Computed values

r2SCAN+U run on Sc11V4O25 [P1] finished: mass density = 4.16 g/cm³, energy relative to the most stable decomposition products = 36 meV/atom
r²SCAN run on HfN2 [Pa-3], (111) surface (remark: perhaps lowered by a distortion) finished: specific surface energy = 1.38 J/m2
r2SCAN+U run on Ba₂NiPtO₆ [P2₁/m, no. 11], spin-restricted finished: heat of formation = -1.84 eV atom⁻¹
r2SCAN+rVV10 run on Ta₄₃Se₇S₁₀ [C2/m, no. 12] finished: net magnetization = 0.00 μ_B/atom
the study of a defect (r2SCAN, against HSE06's band edges) run on ordered Ga₀.₂₅Al₀.₇₅N [Cm, no. 8], Cuᵢ finished: defect formation energy for a midgap Fermi level, minimized over the allowed atomic chemical potentials = 4.80 eV, interstitial incorporation energy of copper from its elemental phase, with the Fermi level at the centre of the band gap = 4.75 eV
r2SCAN+rVV10 run on NbIr₂ [P4/mcc, no. 124] finished: heat of formation = -0.17 eV atom⁻¹
HSE run on WTeSe [P31c] finished: calculated Eg (direct) = 1.64 eV
r2SCAN+D4 run on Y₂Cu₂O₃HSeS [R3̄m, no. 166] finished: heat of formation = -2.06 eV atom⁻¹
r²SCAN run on V₂Mo₂O₁₁ [P1̄, no. 2], Liᵢ (remark: may include the filling of a band) finished: binding energy of an extra lithium atom to the host lattice = 3.45 eV, intercalation voltage for one added Li atom = 3.45 V
r²SCAN run on HgInGaSe₂S₂ [C2, no. 5] finished: K0 = 36 GPa
r²SCAN run on Mg3Pd20Si6 [I4/mmm] finished: V/N = 15.5 Å^3/atom
r2SCAN+rVV10 run on MgBe₄Se₂S₃ [Cmc2₁, no. 36] finished: heat of formation = -1.16 eV atom⁻¹
r2SCAN+rVV10 run on KSc₄O₂N₃ [R3̄m, no. 166] finished: calculated band gap = 1.23 eV
r²SCAN run on Ba₃MgGe₂O₈ [P3̄, no. 147] finished: energy relative to the most stable decomposition products = 6 meV/atom
r²SCAN run on magnesium tungsten oxide [Pbcn, no. 60] finished: shear modulus μ = 64 GPa, Young modulus = 163 GPa
HSE run on Ag₂InGaO₄ [P3̄m1, no. 164] finished: net magnetization = 0.00 μ_B/atom
r2SCAN+U run on Mg₂Ni₂Ta₂O₉(102) surface [Pbcn, no. 60] finished: specific surface energy = 1.45 J/m2
r²SCAN run on La₂LuAlSi₂O₁₀ [P1̄, no. 2] finished: K0 = 132 GPa
r²SCAN run on BiCuMo3O12 [P21/c] finished: net magnetization = 0.00 μ_B/atom
an independent-particle absorption spectrum (r2SCAN+U, shifted to HSE06's gap) run on Y8WMo7O24 [P1], gap: HSE06, wavelength: 589, thickness: 500 finished: calculated absorption onset relative to the band gap = 0.32 eV, real refractive index (589 nm) = 2.42, birefringence at 589 nm = 0.122
r2SCAN+U+rVV10 run on TiVO₄(OH) [P1̄, no. 2] finished: calculated band gap = 2.24 eV
r²SCAN run on ilmenite sodium bismuthate(V) finished: net magnetization = 0.00 μ_B/atom
r²SCAN run on CaMg₁₅Ge₁₆AsN₃₁ [P1, no. 1] finished: energy relative to the most stable decomposition products = 40 meV/atom, E_coh = 4.46 eV atom⁻¹
OFR2 run on hcp nickel [P6₃/mmc, no. 194] finished: V/N = 10.4 Å^3/atom [lab value: Ni (Fm-3m): volume 10.94 Å³/atom (293 K, diffraction)]